Simulation summary

| compound | space group | system | method | result | experiment |
|---|---|---|---|---|---|
| C<sub>2</sub>Si<sub>3</sub> | C2/m, no. 12 | - | r2SCAN meta-GGA | volume 12.2 Å³ per atom | - |
| PtGe<sub>2</sub> (platinum digermanide) | Pnnm, no. 58 | applied [010]–[100] shear of +3% | LAK | density of states within about 0.2 eV of the Fermi level 0.339 states/eV per atom | - |
| ordered InP<sub>0.5</sub>As<sub>0.5</sub> | P-4m2, no. 115 | - | HSE06 hybrid DFT | calculated smallest direct gap 0.907 eV | - |
| CSi<sub>9</sub> | I-4, no. 82 | - | DFT (PBEsol) | bulk modulus 109 GPa | - |
| AlTiC<sub>2</sub> | P4/mmm, no. 123 | - | DFT (PBEsol) | elastic constant C13 129.1 GPa; elastic constant C33 387.1 GPa; elastic constant C44 85.69 GPa; Poisson's ratio (Hill average) 0.283; longitudinal speed of sound in a polycrystal 9.518 km/s; transverse speed of sound in a polycrystal 5.238 km/s | - |
| Ta2Se5 | Cmmm | - | SevenNet-l3i5 (machine-learned potential) | formation energy -0.43 eV per atom | - |
| BiSnSbTe<sub>4</sub> | - | isolated sheet | DFT-LDA | electron affinity 4.68 eV | - |
| Hf2SiGe | Pmmm | - | WC | calculated band gap 0.00 eV | - |
| MgNb<sub>2</sub>O<sub>6</sub> (magnesium niobate) | Pbcn, no. 60 | - | DFT (PBEsol) | volume 11.3 Å³ per atom | volume = 11.31 Å³/atom (diffraction) |
| Ag<sub>3</sub>Pt | Pm-3m, no. 221 | - | rev-vdW-DF2 | elastic constant C44 56.66 GPa; Poisson's ratio (Hill average) 0.368; longitudinal speed of sound in a polycrystal 3.781 km/s; transverse speed of sound in a polycrystal 1.729 km/s; elastic Debye temperature 225.8 K | - |
| rhombohedral barium titanate | - | - | HSE06 hybrid DFT | calculated smallest direct gap 3.871 eV | BaTiO3 (P4mm): smallest direct gap = 3.05 eV (298 K, optical absorption) |
| ordered Cd<sub>0.5</sub>Zn<sub>0.5</sub>O | R3m, no. 160 | (10-10) plane strained biaxially by +1.5% | PET-MAD-S 1.6 (machine-learned potential) | volume 14.0 Å³ per atom | - |
| AgScSe<sub>2</sub> | R3m, no. 160 | - | DFT (PBE) | mean electron effective mass 0.68 electron masses | - |
| Nb<sub>3</sub>HfO<sub>8</sub> | Pmmm, no. 47 | - | DFT (PBEsol) | density of states within about 0.4 eV of the Fermi level 0.446 states/eV per atom | - |
| CuSn3O4 | P4mm | -0.8% biaxial strain in the (001) plane | PBE+D3(BJ) | density of states within about 0.2 eV of the Fermi level 0.211 states/eV per atom; energy relative to the unstrained cell 1.379 meV/atom; mean in-plane stress, positive in tension -1.590 GPa | - |
| RuCoPtSi6 | Imm2 | +0.5% biaxial strain in the (100) plane | DFT (PBE) | density of states within about 0.2 eV of the Fermi level 0.381 states/eV per atom; energy relative to the unstrained cell 0.423 meV/atom; mean in-plane stress, positive in tension 0.909 GPa | - |